Calculated properties

crystal; symmetry; system; functional; calculated energy band gap [eV]; measured
wurtzite CdSe (11-20) surface; P63mc; film thickness 8.6 Å; HSE06@PBE; 2.30; bulk CdSe (P63mc): band gap = 1.7 eV (bulk)
RbAgF3; I4/mcm; -; AM05; 0.00; -
VNbO4; I-4m2; (100) surface, 7.7 Å film; RPBE; 0.00; -
B1 CaO (110) surface; -; film thickness 13.3 Å; DFT-r2SCAN; 2.69; bulk CaO (rocksalt, Fm-3m): band gap = 6.9 eV
Sn2SiGeO8; Imm2; -; DFT-PBE; 1.38; -
BP; P63/mmc; sheet, 3 layers; r2SCAN+rVV10; 0.40; bulk BP (zinc blende, F-43m): band gap = 2.0 eV
HfZr3O8 (010) surface; Immm; film thickness 10.4 Å; B3LYP; 4.39; -
chalcopyrite CuInS2 (110) surface; -; film thickness 3.9 Å; DFT-HSE06; 2.46; bulk CuInS2 (chalcopyrite, I-42d): band gap = 1.5 eV (298 K)
Zn2SSe; P3m1; -; HSE06@PBE; 2.64; -
Sc4AlGaN6; Cm; -; GW (G0W0 from PBE); 2.07; -
zinc-blende InP (110) surface; F-43m; film thickness 4.2 Å; DFT-PBEsol; 1.69; bulk InP (F-43m): band gap = 1.41 eV
GaAl3N4; Cm; -; HSE06@PBE; 4.84; Al0.75Ga0.25N (alloy, wurtzite, P63mc): band gap = 5.25 eV (film, 300 K, deep-UV photoluminescence)
cubic GaAs (110) surface; -; film thickness 22.4 Å; optB88-vdW; 0.42; bulk GaAs (zincblende, F-43m): band gap = 1.43 eV
GaSn; -; (100) thin film, approximately 11 Å thick, with Si on the outermost Sn sites; PW91; 0.00; -
GeSiC2; R3m; -; BLYP+D3; 1.73; -
CaHF (110) surface; F-43m; film thickness 11.5 Å; DFT-HSE06; 4.79; -